First-principles data

When rhombohedral LaAlO3 [R-3c] (+1.6% uniaxial strain along [0001]) is calculated with MS1, the average volume per atom is 11 Å³ per atom. When unstrained LaAlO3 (R-3c) is measured, the volume is 11.05 Å³/atom (diffraction). When Hf2 N3 V2 [I4/mmm] is calculated with GGA-PBEsol, the average volume per atom is 11 Å³ per atom.